First-principles data

formula, symmetry, measured, theory, result
monazite-(Nd) (NdPO4), -, "b = 6.956 Å (powder X-ray diffraction, on the paper's own axes)", revTPSS, unit-cell parameter a 6.394 Å; unit-cell edge length b 6.990 Å; cell parameter along the c axis 8.154 Å; angle β between lattice vectors a and c 126.01 deg
YAB (YAl3(BO3)4), R32, "a = 9.286, c = 7.231 Å (huntite-type trigonal, single crystal, 296 K, hexagonal setting, single-crystal X-ray diffraction)", r2SCAN+D4, unit-cell parameter a 9.272 Å; cell parameter along the c axis 7.200 Å